BaCdSnH<sub>2</sub> in P3m1, #156
functional: MACE-MPA-0 (machine-learned potential)
bulk modulus: 33 GPa

ZrMoN2 in P-3m1
functional: PET-OMat-S (machine-learned potential)
bulk modulus: 259 GPa

h-scandium mononitride in P6<sub>3</sub>/mmc, #194, started as P63/mmc
functional: PET-OMat-S+D3(BJ) (machine-learned potential)
bulk modulus: 165 GPa
experiment: ScN (Fm-3m): bulk modulus = 221 GPa (powder, synchrotron XRD in a diamond anvil cell to 53.9 GPa)

HgBa<sub>2</sub>Ca<sub>2</sub>Fe<sub>3</sub>O<sub>8</sub> in P4/mmm, #123
functional: PET-OMat-S (machine-learned potential)
bulk modulus: 67 GPa